First-principles data

Calculations on hexagonal-diamond Ge (P63/mmc) with DFT-LDA (remark: without LO-TO splitting) yield a top optical phonon of 299 cm-1. In the lab, it shows a highest zone-centre phonon of 299 cm⁻¹ (4-layer polytype, powder, Raman).
Calculations on hexagonal Pt3YB2 (No. 191) with MACE-MPA-0 (machine-learned potential) (remark: without LO-TO splitting) yield a top optical phonon of 514 cm-1.
With Stillinger-Weber (force field), we obtain for monoclinic Si (No. 12) (remark: without LO-TO splitting) a top optical phonon of 594 cm-1. In the lab, Si (Fd-3m) shows a highest zone-centre phonon of 521 cm⁻¹ (at room temperature, by Raman spectroscopy).
Calculations on tetragonal Al4Ti3Ru (No. 123) with HSE06 hybrid DFT (remark: without LO-TO splitting) yield a top optical phonon of 376 cm-1.